Q: What does GGA-PBEsol give for LaSiGeTaO8 in I-4m2?
A: The computed energy gap is 3.1 eV.

Task: estimate the HSE06@PBE result for a sheet of indium gallium selenide (InGaSe2) in No. 164 (3L).
Answer: computed energy gap 1.4 eV

Task: estimate the GGA-PBEsol result for the alpha-dilithium oxide(111) surface (thickness t = 13.2 Å).
Answer: computed energy gap 3.1 eV
Experimentally, bulk Li2O (Fm-3m) has an optical gap of 6.6 eV (optical absorption).

Task: estimate the HSE06@PBE result for gallium aluminum nitride (Ga3AlN4) in No. 156.
Answer: computed energy gap 3.7 eV
In the lab, Al0.25Ga0.75N (alloy, amorphous) shows an optical gap of 4.1 eV (film, from transmission cutoff near 300 nm, UV-visible transmission).

Task: estimate the rev-vdW-DF2 result for LiAlS2 (lithium aluminum disulfide) in No. 156.
Answer: computed energy gap 1.5 eV

Q: What does HSE give for the (010) surface of Na3In2CoO6 in C2/m (4.7 Å film)?
A: The computed energy gap is 2.5 eV.

Task: estimate the HSE06@PBE result for γ-gallium monoselenide in No. 160.
Answer: computed energy gap 1.4 eV
In experiments on it, the band gap is 2.1 eV (Photoluminescence).

Task: estimate the GGA-PBE result for the (100) surface of TiSi in Cmmm (3.6 Å film).
Answer: computed energy gap 0.0 eV
In the lab, bulk TiSi (Pnma) shows a band gap of 0 eV (metallic, no gap).

Task: estimate the SCAN result for the (110) surface of AlSb in F-43m (6.6 Å film).
Answer: computed energy gap 0.2 eV
Experimentally, bulk AlSb (sphalerite, F-43m) has a band gap of 1.6 eV (298 K).

Q: What does GGA-PBE give for the GeSi3Ti2(110) surface in No. 20 (thickness t = 6.0 Å)?
A: The computed energy gap is 0.0 eV.

Task: estimate the rev-vdW-DF2 result for a sheet of SSeSn2 in No. 26 (2L).
Answer: computed energy gap 0.9 eV

Task: estimate the HSE06@PBE result for BrIn2P in No. 31 (remark: doubtful: the k-points may have missed a band edge, or a crossing of bands).
Answer: computed energy gap 0.7 eV

Task: estimate the WC result for a (110) film of LaSe (lanthanum monoselenide) (thickness ≈ 8 Å, Lu substituted for the outermost La).
Answer: computed energy gap 0.0 eV

Task: estimate the DFT-LDA result for the (010) surface plane of Nb-Mn compound NbMn in No. 65 (thickness t = 11.1 Å).
Answer: computed energy gap 0.0 eV

Task: estimate the GGA-PBE result for LaYAl2O6 in P4/mmm.
Answer: computed energy gap 3.1 eV

Q: What does WC give for YHg in Pm-3m?
A: The computed energy gap is 0.0 eV.

Task: estimate the rev-vdW-DF2 result for a sheet of GeBiSbTe4 in R3m (1 layer).
Answer: computed energy gap 0.4 eV
Experimentally, bulk GeBiSbTe4 (trigonal, R-3m) has a band gap of 0.2 eV.

Task: estimate the GW (G0W0 from PBEsol) result for scandium indium aluminum oxide (ScIn2AlO6) in No. 146.
Answer: computed energy gap 4.1 eV

Task: estimate the r²SCAN+rVV10 result for yttrium scandium indium nitride (Y5Sc3In4N12) in No. 119.
Answer: computed energy gap 0.9 eV

Task: estimate the HSE06@PBE result for a sheet of beta-gallium monosulfide in No. 194 (2L).
Answer: computed energy gap 2.8 eV
In the lab, GaS (hexagonal layered, P63/mmc) shows an optical gap of 3.02 eV (few layers, film, 2 layers, UV-visible absorption spectroscopy).

Task: estimate the HSE result for AsIn4P3 in No. 215.
Answer: computed energy gap 1.0 eV

Task: estimate the GGA-PBEsol result for the SeSn5Te4(11-20) surface in No. 166 (thickness t = 8.8 Å).
Answer: computed energy gap 0.4 eV

Q: What does GGA-PBE give for the AsGa2Sb(11-20) surface in No. 156 (thickness t = 4.2 Å)?
A: The computed energy gap is 1.5 eV.
Experiment gives bulk GaAs0.5Sb0.5 (alloy, F-43m) a band gap of 0.81 eV.

Q: What does HSE06@PBE give for AlBN2 in No. 31?
A: The computed energy gap is 5.6 eV.